Computed values

r2SCAN predicts that a sheet of WSe2 (-0.5% biaxial strain in its plane) (remark: without LO-TO splitting) has a highest optical phonon frequency at Γ of 309 cm⁻¹. r2SCAN gives zinc germanium dinitride (ZnGeN2) (space group P3m1, no. 156) a mean atomic volume of 12 Å³ per atom. When ZnGeN2 (Pna21) is measured, the volume is 11.40 Å³/atom (diffraction). rVV10 gives ScGe2SbS5 (space group P3m1, no. 156) a hole effective mass (harmonic mean over directions) of 1.324 mₑ. r2SCAN gives Cs2Ag2TiS4 (space group P42/mcm) a hole effective mass (harmonic mean over directions) of 0.607 mₑ. HSE06@PBE gives CsKTeCl6 (space group F-43m) (+2% uniaxial strain along [110], other dimensions held) a calculated energy band gap of 3.5 eV. PBE gives a freestanding sheet of SnBiSbTe4 (both in-plane lattice constants changed by -1.5%) a calculated energy band gap of 0.7 eV. LDA gives GaAlSb2 (space group P3m1, no. 156) (+1.5% strain along [1-100], no Poisson relaxation) a mean nearest-neighbour (NN) spacing of 2.644 Å, a shortest Al nearest-neighbour distance of 2.650 Å and a first-shell Al bond distance (max.) of 2.673 Å. PBEsol predicts that HfGeW2O10 (space group Pmm2, no. 25) (under biaxial strain of -3% in the (001) plane) has a first-shell Ge bond distance (max.) of 1.926 Å and an out-of-plane strain ε_⊥ for the (001) orientation of 1.714 %.